Computed values

| compound | space group | theory | result | experiment |
|---|---|---|---|---|
| VW4Cr5 | P4/mmm, #123 | r²SCAN | plasma frequency 4.74 eV; v_F,rms 5.87 ×10⁵ m/s; λ × ρ_0 14.3 ×10⁻¹⁶ Ω m²; min. plasma freq. 4.26 eV; maximum Drude plasma frequency 4.96 eV; product of resistivity and electron mean free path along the most favourable axis 13.0 ×10⁻¹⁶ Ω m² | - |
| WCrSi4 | P4/mmm, #123 | r²SCAN | plasma frequency 2.10 eV; v_F,rms 5.96 ×10⁵ m/s; λ × ρ_0 67.5 ×10⁻¹⁶ Ω m²; min. plasma freq. 1.88 eV; maximum Drude plasma frequency 2.49 eV; product of resistivity and electron mean free path along the most favourable axis 47.1 ×10⁻¹⁶ Ω m² | - |
| La5As4Br | I4/m | r²SCAN+rVV10 | plasma frequency 3.56 eV; v_F,rms 6.44 ×10⁵ m/s; λ × ρ_0 25.5 ×10⁻¹⁶ Ω m²; min. plasma freq. 3.47 eV; maximum Drude plasma frequency 3.73 eV; product of resistivity and electron mean free path along the most favourable axis 22.7 ×10⁻¹⁶ Ω m² | - |
| Zr6RuRh5 | Cmmm, #65 | r²SCAN | plasma frequency 5.04 eV; v_F,rms 4.54 ×10⁵ m/s; λ × ρ_0 9.33 ×10⁻¹⁶ Ω m²; min. plasma freq. 4.81 eV; maximum Drude plasma frequency 5.25 eV; product of resistivity and electron mean free path along the most favourable axis 8.61 ×10⁻¹⁶ Ω m² | - |
| MgMoFe4 | F-43m | r²SCAN | plasma frequency 3.17 eV; v_F,rms 3.05 ×10⁵ m/s; λ × ρ_0 16.0 ×10⁻¹⁶ Ω m²; degree of spin polarization of the current 26 % | - |
| SrRuO3 | I4/mcm | r²SCAN | plasma frequency 3.02 eV; v_F,rms 4.42 ×10⁵ m/s; λ × ρ_0 24.7 ×10⁻¹⁶ Ω m²; min. plasma freq. 3.00 eV; maximum Drude plasma frequency 3.03 eV; product of resistivity and electron mean free path along the most favourable axis 24.6 ×10⁻¹⁶ Ω m² | SrRuO3 (Pnma): plasma energy 3.41 eV (film, Drude-Lorentz fit to ellipsometry) |
| HoTl3 | Pm-3m, #221 | r²SCAN | plasma frequency 6.63 eV; v_F,rms 9.75 ×10⁵ m/s; λ × ρ_0 11.8 ×10⁻¹⁶ Ω m² | - |
| MgZr2Ir3 | P4/mmm | r²SCAN | plasma frequency 4.78 eV; v_F,rms 5.24 ×10⁵ m/s; λ × ρ_0 13.1 ×10⁻¹⁶ Ω m²; min. plasma freq. 3.73 eV; maximum Drude plasma frequency 6.37 eV; product of resistivity and electron mean free path along the most favourable axis 7.36 ×10⁻¹⁶ Ω m² | - |
| In5Sb | Cmmm, #65 | r²SCAN | plasma frequency 7.27 eV; v_F,rms 10.6 ×10⁵ m/s; λ × ρ_0 10.5 ×10⁻¹⁶ Ω m²; min. plasma freq. 5.96 eV; maximum Drude plasma frequency 8.11 eV; product of resistivity and electron mean free path along the most favourable axis 8.61 ×10⁻¹⁶ Ω m² | - |
| Cr2NiRu | I4/mmm, #139 | r²SCAN | plasma frequency 4.42 eV; v_F,rms 2.97 ×10⁵ m/s; λ × ρ_0 8.12 ×10⁻¹⁶ Ω m²; min. plasma freq. 3.59 eV; maximum Drude plasma frequency 4.79 eV; product of resistivity and electron mean free path along the most favourable axis 6.83 ×10⁻¹⁶ Ω m² | - |
| Sr3PtGa2 | Pnma, #62 | r²SCAN | plasma frequency 2.26 eV; v_F,rms 2.76 ×10⁵ m/s; λ × ρ_0 29.1 ×10⁻¹⁶ Ω m²; min. plasma freq. 1.29 eV; maximum Drude plasma frequency 3.41 eV; product of resistivity and electron mean free path along the most favourable axis 13.8 ×10⁻¹⁶ Ω m² | - |
| Ti4FeCo3 | P4/mmm, #123 | r²SCAN | plasma frequency 4.33 eV; v_F,rms 4.34 ×10⁵ m/s; λ × ρ_0 11.8 ×10⁻¹⁶ Ω m²; degree of spin polarization of the current 53 % | - |
| Sc4FeSb | C2/c, #15 | r²SCAN | plasma frequency 1.47 eV; v_F,rms 1.86 ×10⁵ m/s; λ × ρ_0 45.0 ×10⁻¹⁶ Ω m²; min. plasma freq. 1.16 eV; maximum Drude plasma frequency 1.81 eV; product of resistivity and electron mean free path along the most favourable axis 31.9 ×10⁻¹⁶ Ω m² | - |
| Ba6Ca7 | R-3m, #166 | r²SCAN | plasma frequency 0.98 eV; v_F,rms 1.76 ×10⁵ m/s; λ × ρ_0 94.8 ×10⁻¹⁶ Ω m²; min. plasma freq. 0.76 eV; maximum Drude plasma frequency 1.08 eV; product of resistivity and electron mean free path along the most favourable axis 80.4 ×10⁻¹⁶ Ω m² | - |
| La3Ir4Zn4 | Immm | r²SCAN | plasma frequency 3.12 eV; v_F,rms 4.46 ×10⁵ m/s; λ × ρ_0 24.1 ×10⁻¹⁶ Ω m²; min. plasma freq. 2.41 eV; maximum Drude plasma frequency 3.58 eV; product of resistivity and electron mean free path along the most favourable axis 18.8 ×10⁻¹⁶ Ω m² | - |
| Ca3Cu5Ga6 | Pmmn, #59 | r²SCAN | plasma frequency 4.29 eV; v_F,rms 5.66 ×10⁵ m/s; λ × ρ_0 16.2 ×10⁻¹⁶ Ω m²; min. plasma freq. 2.90 eV; maximum Drude plasma frequency 5.39 eV; product of resistivity and electron mean free path along the most favourable axis 10.6 ×10⁻¹⁶ Ω m² | - |
| BaIn6Bi2 | P4/mmm | r²SCAN+rVV10 | plasma frequency 4.81 eV; v_F,rms 7.70 ×10⁵ m/s; λ × ρ_0 18.2 ×10⁻¹⁶ Ω m²; min. plasma freq. 4.80 eV; maximum Drude plasma frequency 4.83 eV; product of resistivity and electron mean free path along the most favourable axis 17.4 ×10⁻¹⁶ Ω m² | - |
| L10 CoPd | - | r²SCAN | plasma frequency 6.91 eV; v_F,rms 5.90 ×10⁵ m/s; λ × ρ_0 7.33 ×10⁻¹⁶ Ω m²; min. plasma freq. 6.64 eV; maximum Drude plasma frequency 7.05 eV; product of resistivity and electron mean free path along the most favourable axis 6.82 ×10⁻¹⁶ Ω m² | - |
| La6Ge2SbTe3 | C2/m, #12 | r²SCAN+rVV10 | plasma frequency 2.57 eV; v_F,rms 6.04 ×10⁵ m/s; λ × ρ_0 46.3 ×10⁻¹⁶ Ω m²; min. plasma freq. 2.21 eV; maximum Drude plasma frequency 2.84 eV; product of resistivity and electron mean free path along the most favourable axis 39.3 ×10⁻¹⁶ Ω m² | - |
| Y4Zn | C2/m, #12 | r²SCAN | plasma frequency 1.99 eV; v_F,rms 2.34 ×10⁵ m/s; λ × ρ_0 31.9 ×10⁻¹⁶ Ω m²; min. plasma freq. 1.27 eV; maximum Drude plasma frequency 2.63 eV; product of resistivity and electron mean free path along the most favourable axis 19.8 ×10⁻¹⁶ Ω m² | - |
| Ta2GaB | P63/mmc, #194 | r²SCAN | plasma frequency 4.06 eV; v_F,rms 6.61 ×10⁵ m/s; λ × ρ_0 20.9 ×10⁻¹⁶ Ω m²; min. plasma freq. 3.82 eV; maximum Drude plasma frequency 4.49 eV; product of resistivity and electron mean free path along the most favourable axis 16.8 ×10⁻¹⁶ Ω m² | - |
| BaMgAu4Zn2 | R-3m | r²SCAN | plasma frequency 5.09 eV; v_F,rms 7.58 ×10⁵ m/s; λ × ρ_0 16.2 ×10⁻¹⁶ Ω m²; min. plasma freq. 3.07 eV; maximum Drude plasma frequency 5.84 eV; product of resistivity and electron mean free path along the most favourable axis 13.0 ×10⁻¹⁶ Ω m² | - |
| CaNiAl4 | Pmma | r²SCAN | plasma frequency 3.33 eV; v_F,rms 5.85 ×10⁵ m/s; λ × ρ_0 29.2 ×10⁻¹⁶ Ω m²; min. plasma freq. 3.13 eV; maximum Drude plasma frequency 3.59 eV; product of resistivity and electron mean free path along the most favourable axis 27.8 ×10⁻¹⁶ Ω m² | - |
| Nb5Ge3C | P63/mcm, #193 | r²SCAN | plasma frequency 2.68 eV; v_F,rms 3.36 ×10⁵ m/s; λ × ρ_0 24.7 ×10⁻¹⁶ Ω m²; min. plasma freq. 2.41 eV; maximum Drude plasma frequency 3.14 eV; product of resistivity and electron mean free path along the most favourable axis 18.2 ×10⁻¹⁶ Ω m² | - |
| L12 AgAu3 | - | r²SCAN | plasma frequency 8.53 eV; v_F,rms 13.6 ×10⁵ m/s; λ × ρ_0 9.56 ×10⁻¹⁶ Ω m² | - |
| Y3Au3Ga8 | C2/m, #12 | r²SCAN | plasma frequency 3.58 eV; v_F,rms 4.91 ×10⁵ m/s; λ × ρ_0 20.6 ×10⁻¹⁶ Ω m²; min. plasma freq. 2.80 eV; maximum Drude plasma frequency 4.24 eV; product of resistivity and electron mean free path along the most favourable axis 15.1 ×10⁻¹⁶ Ω m² | - |
| PtRhO4 | I41md, #109 | r²SCAN | plasma frequency 2.06 eV; v_F,rms 2.12 ×10⁵ m/s; λ × ρ_0 26.3 ×10⁻¹⁶ Ω m²; min. plasma freq. 1.97 eV; maximum Drude plasma frequency 2.22 eV; product of resistivity and electron mean free path along the most favourable axis 20.1 ×10⁻¹⁶ Ω m² | - |
| Mg5InSn3 | P63/mcm, #193 | r²SCAN | plasma frequency 4.82 eV; v_F,rms 7.64 ×10⁵ m/s; λ × ρ_0 17.5 ×10⁻¹⁶ Ω m²; min. plasma freq. 4.15 eV; maximum Drude plasma frequency 5.94 eV; product of resistivity and electron mean free path along the most favourable axis 12.5 ×10⁻¹⁶ Ω m² | - |
| Y2Pt5Ga4 | Fmmm, #69 | r²SCAN | plasma frequency 4.05 eV; v_F,rms 5.39 ×10⁵ m/s; λ × ρ_0 17.5 ×10⁻¹⁶ Ω m²; min. plasma freq. 2.51 eV; maximum Drude plasma frequency 5.98 eV; product of resistivity and electron mean free path along the most favourable axis 8.98 ×10⁻¹⁶ Ω m² | - |
| La4ScS7 | Cm, #8 | r²SCAN+rVV10 | plasma frequency 1.88 eV; v_F,rms 4.90 ×10⁵ m/s; λ × ρ_0 69.5 ×10⁻¹⁶ Ω m²; min. plasma freq. 0.78 eV; maximum Drude plasma frequency 2.86 eV; product of resistivity and electron mean free path along the most favourable axis 31.5 ×10⁻¹⁶ Ω m² | - |
| ScPtP | Pnma, #62 | r²SCAN | plasma frequency 1.11 eV; v_F,rms 3.81 ×10⁵ m/s; λ × ρ_0 158 ×10⁻¹⁶ Ω m²; min. plasma freq. 1.03 eV; maximum Drude plasma frequency 1.22 eV; product of resistivity and electron mean free path along the most favourable axis 124 ×10⁻¹⁶ Ω m² | - |
| TaPd2Cu2 | C2/m, #12 | r²SCAN | plasma frequency 3.75 eV; v_F,rms 5.15 ×10⁵ m/s; λ × ρ_0 19.5 ×10⁻¹⁶ Ω m²; min. plasma freq. 2.53 eV; maximum Drude plasma frequency 4.34 eV; product of resistivity and electron mean free path along the most favourable axis 14.9 ×10⁻¹⁶ Ω m² | - |